First-principles data

At the r2SCAN+D3(BJ)+SOC level, Na2Ga2SeTe3 (space group No. 5) shows a volume of 30.9 Å³/atom.
According to AM05, In2SbGaAlAs5 (space group No. 8) has a volume of 26.6 Å³/atom.
At the AM05 level, alpha-cristobalite SiO2 (uniaxial strain ε = +2% along [001]) shows a volume of 15.8 Å³/atom. Experimentally, unstrained SiO2 (P41212) has a volume of 14.27 Å³/atom (diffraction).
According to rVV10, Pt4ZrS5Se5 (space group No. 156) has a volume of 21.3 Å³/atom.
At the HSE06 level, MgLa2Zn (space group No. 225) shows a volume of 29.0 Å³/atom.
According to PBEsol, SiN2 (space group Pa-3) (-2% uniaxial strain along [111]) has a volume of 7.2 Å³/atom.
At the BEEF-vdW level, GaSb (space group No. 166) shows a volume of 31.0 Å³/atom.
According to PBEsol, Sn6S5Se (space group No. 164) has a volume of 24.0 Å³/atom.
At the PBEsol level, ScCu3Al2O6 (space group No. 164) shows a volume of 10.8 Å³/atom.
At the HSE06 level, tetragonal SrC2 ((110) biaxial strain, ε = +1.2%) shows a volume of 19.5 Å³/atom. When unstrained SrC2 (I4/mmm) is measured, the volume is 19.09 Å³/atom (diffraction).
At the r2SCAN level, L11 PtPd shows a volume of 15.1 Å³/atom.
At the optB88-vdW level, Ta4FeCo (space group No. 97) shows a volume of 15.6 Å³/atom.
At the PET-MAD-S 1.6 (machine-learned potential) level, HgGa4P4S (space group No. 160) shows a volume of 21.1 Å³/atom.
According to SevenNet-l3i5 (machine-learned potential), Sr3YO (space group Pm-3m) has a volume of 31.9 Å³/atom.
According to HSE06+D3(BJ), TiMo3S4Te4 (space group P3m1) (+1% uniaxial strain along [11-20]) has a volume of 20.1 Å³/atom.
At the r2SCAN level, LuCuS2 (space group No. 156) shows a volume of 19.4 Å³/atom. In the lab, LuCuS2 (Pnma) shows a volume of 20.06 Å³/atom (diffraction).
At the mBEEF level, TaWIr6 (space group No. 123) shows a volume of 14.1 Å³/atom.
According to PBEsol, PdAu2Sn4 (space group No. 166) has a volume of 22.6 Å³/atom.
According to SevenNet-0 (machine-learned potential), MgCdO2 (space group No. 122) has a volume of 14.5 Å³/atom.
According to LDA, Mg3WN3 (space group No. 63) has a volume of 11.1 Å³/atom.
According to HSE06, HfTiTa6Si4 (space group No. 38) has a volume of 16.2 Å³/atom.
At the LDA level, Na2PtBr6 (space group No. 148) shows a volume of 25.4 Å³/atom.
At the r2SCAN level, Sn4PbGeSi2 (space group No. 8) shows a volume of 29.9 Å³/atom.
According to PBEsol, BaSnF6 (space group No. 225) ((001) biaxial strain, ε = -1.6%) has a volume of 22.7 Å³/atom.